* monoclinic In3Se2S (Cm, monoclinic): PBE+D2 theoretical E_g (direct) 0.434 eV
* β-trisilicon tetranitride: CHGNet 0.3.0 (machine-learned potential) volume per atom 10.6 A^3/atom [lab value: volume = 10.39 Å³/atom (200 K, diffraction)]
* monoclinic CrTiCN (Cm, monoclinic), +1.5% equibiaxial strain in (001): GGA-PBEsol a-axis lattice constant 5.138 Å, cell length b 3.036 Å, c 5.014 Å, density 5.703 g/cm³, average nearest-neighbor distance ⟨d_NN⟩ 2.068 Å, shortest bond length from N to its first coordination sphere 2.095 Å
* orthorhombic Al3P2As (Pmm2, orthorhombic), +1.2% shear deformation between [001] and [100]: GGA-PBE (remark: without LO-TO splitting) highest Γ-point phonon frequency 439 cm-1
* PtNi2 (P-3m1): EAM (force field) lowest ω_opt(Γ) (< 0 if imaginary) 82.01 cm-1
* monoclinic ordered Hf0.5Ti0.5VSi4 (Cm, monoclinic), -0.5% equibiaxial strain in (001): GGA-PBEsol volume per atom 13.8 A^3/atom
* trigonal Y3GaAs4 (P3m1, trigonal), at 8 gigapascals: PET-MAD-S 1.6 (machine-learned potential) volume per atom 26.0 A^3/atom
* tetragonal tantalum dioxide fluoride (P4_2/mmc, tetragonal), +3% equibiaxial strain in (001): HSE06@PBE theoretical energy gap 3.73 eV [lab value: unstrained TaO2F (Pm-3m): optical gap = 4.1 eV (powder, diffuse reflectance)]
* Cd5HgSe3Te3 (Cm), +1% uniaxial strain along [100], other dimensions held: GGA-PBEsol average nearest-neighbor distance ⟨d_NN⟩ 2.689 Å, shortest bond length from Te to its first coordination sphere 2.782 Å, longest Te bond length in the first coordination shell 2.823 Å
* MoOsSe2Te2 (P2/m): LDA average DOS within approximately ±0.2 eV of the Fermi level 0.549 states/eV per atom
* trigonal RhCu2 (P-3m1, trigonal): GGA-PBEsol volume per atom 12.3 A^3/atom
* orthorhombic ordered Sn0.3125Ge0.6875 (Pmm2, orthorhombic), +0.75% equibiaxial strain in (010): GGA-PBEsol longest Sn bond length in the first coordination shell 2.667 Å, lattice strain perpendicular to the (010) planes -0.462 %
* monoclinic ordered Si0.5Ge0.5 (C2/c, monoclinic), at 0.5 gigapascals: r²SCAN longest Si bond length in the first coordination shell 2.397 Å, relative volume variation -0.582 %
* rhombohedral ordered Hf0.25Zr0.75Se2 (R-3m, rhombohedral), +5.4% shear deformation between [0001] and [1-100]: r²SCAN theoretical energy gap 0.00 eV
* cubic dilithium sulfide (Fm-3m, cubic), same cell size and shape as Li2Se: GGA-PBE static dielectric constant ε_0 11.0
* TiSiO4 (C2): GGA-PBE theoretical energy gap 3.92 eV
* orthorhombic Bi3InN4 (Pmmm, orthorhombic): GGA-PBEsol volume per atom 15.6 A^3/atom
* tetragonal Cs2AgTlCl6 (P4/mmm, tetragonal): SevenNet-0 (machine-learned potential) elastic tensor component C44 7.37 GPa
* rhombohedral Ag2SiTeO6 (R3, rhombohedral), (0001) biaxial strain, ε_∥ = +3.6%, ε_⊥ = 0: LDA (remark: doubtful: the gap is so narrow that the bands may be crossed or inverted) theoretical E_g (direct) 0.081 eV
* cubic perovskite SrVO3, antiferromagnetic order between adjacent (111) planes: HSEsol (remark: doubtful: a missing or small moment may come from starting with too little spin, or none) theoretical energy gap 0.00 eV
* orthorhombic BiPb2NbO6 (Pmm2, orthorhombic): GGA-PBE (remark: doubtful) hole effective mass (harmonic mean over directions) 1.528 m_0
* trigonal ordered In0.25Ga0.75Te0.25Se0.75 (P3m1, trigonal), -0.8% equibiaxial strain in (0001): PBE+D3(BJ) electron effective mass m* 0.09 m_0
* tetragonal LiO4I (I4_1/a, tetragonal): PBE0@PBE theoretical E_g (direct) 5.059 eV
* V2NbTa2C5 (Imm2), on the lattice of Ti2NbTa2C5: GGA-PBE average DOS within approximately ±0.2 eV of the Fermi level 0.482 states/eV per atom